According to MACE-MPA-0 (machine-learned potential), Na2Bi2SO3 [Imm2] (at 2 GPa) has a V/N of 19.3 Å^3/atom. In the lab, BP (F-43m) shows a volume of 11.77 Å³/atom (diffraction). According to DFT (r2SCAN), zinc-blende BP [F-43m] has a V/N of 11.6 Å^3/atom. According to WC, CdZnO2 [P3m1] has a V/N of 13.9 Å^3/atom. At the DFT (LDA) level, MnNi2Cu [Cmmm] (+0.5% uniaxial strain along [100]) shows a V/N of 10.6 Å^3/atom. At the PET-MAD-S 1.6 (machine-learned potential) level, GeSi3 [R3m] (+4.5% biaxial strain in the (0001) plane) shows a V/N of 22.2 Å^3/atom. According to DFT (PBEsol), Ta5Nb [P2/m] (+0.5% biaxial strain in the (001) plane) has a V/N of 17.7 Å^3/atom. According to EAM (force field), Ta2Mo3Co3 [Amm2] (at 7.5 GPa) has a V/N of 14.0 Å^3/atom. At the DFT (PBEsol) level, BaCa2Bi2 [Cmc2_1] shows a V/N of 36.3 Å^3/atom.